We ran GGA-PBEsol on Mg2Fe3Al [#166] and found that its density of electronic states g(E) within roughly 0.2 eV on either side of the Fermi level is 0.970 states/eV per atom, its spin polarization near E_F is -42.38 %, its largest single-site spin moment (m_max) is 1.983 μ_B, its MAE (positive for easy axis) is -0.266 meV atom⁻¹, its magnetocrystalline anisotropy energy per unit volume (positive values favor an easy axis) is -3.029 MJ/m³ and its m_L (most magnetic element) is 0.048 μ_B.
We ran LDA (VWN) on TaRuCoGa [#216] (+2% biaxial strain in the (111) plane) and found that its net spin moment is 0.2 Bohr magnetons per atom.
We ran LDA on CdSnSeTe [#38] and found that its density of electronic states g(E) within roughly 0.2 eV on either side of the Fermi level is 0.362 states/eV per atom and its mean magnitude of the group velocity on the Fermi surface is 6.457 10⁵ m/s.
We ran GGA-PBEsol on NiIr7 [#139] (on the lattice of NiCu7) and found that its K_0 is 897 GPa.
When Ru2PtAl3 [#65] is calculated with HSE (remark: doubtful: the average over energy may be far from the value at the Fermi level itself, and can even change the other way), the density of electronic states g(E) within roughly 0.2 eV on either side of the Fermi level is 0.167 states/eV per atom.
We ran GGA-PBEsol on K2ZrF6 (potassium hexafluorozirconate) [#189] (on the lattice of K2UF6) and found that its G_VRH is 17.03 GPa, its Hill Young's modulus E_H is 43.07 GPa, its second-order elastic constant C11 is 59.70 GPa, its second-order elastic constant C12 is 26.72 GPa and its second-order elastic constant C13 is 4.62 GPa.
When Ti2Cu3 [#129] (+3.6% biaxial strain in the (001) plane, other dimensions held) is calculated with HSE, the net spin moment is 0.1 Bohr magnetons per atom.
We ran MS-PBEl on Hf4AlC3 [#194] (+0.5% biaxial strain in the (11-20) plane) and found that its density of electronic states g(E) within roughly 0.4 eV on either side of the Fermi level is 0.216 states/eV per atom.
When Li3SbS3 [R-3] is calculated with MACE-MPA-0 (machine-learned potential), the cell volume per atom is 21 Å3/atom.
We ran r²SCAN on Ge7C [#215] (+0.8% biaxial strain in the (111) plane) and found that its cell volume per atom is 20 Å3/atom.
We ran GGA-PBEsol on BaLaFeRuO6 [#112] and found that its net spin moment is 0.5 Bohr magnetons per atom.
When Cd4MgHgSe4Te2 [#25] (at 1.5 GPa) is calculated with r²SCAN, the cell volume per atom is 30 Å3/atom.
When AuCl3 [P21/c] is calculated with PET-OMAD-S+D3(BJ) (machine-learned potential), the cell volume per atom is 24 Å3/atom. Measurements on it find a volume of 26.81 Å³/atom (diffraction).
We ran GGA-PBEsol on Sc2TaNbO8 [Pnc2] (at 8 GPa) (remark: doubtful) and found that its reciprocal of the direction-averaged inverse hole effective mass is 0.871 m_0.
We ran HSE on Mn3AuN [#115] and found that its computed band gap is 0.0 eV.
When In2Al4As5Sb [P3m1] (-0.5% biaxial strain in the (0001) plane) is calculated with MACE-MPA-0+D3(BJ) (machine-learned potential), the cell volume per atom is 25 Å3/atom.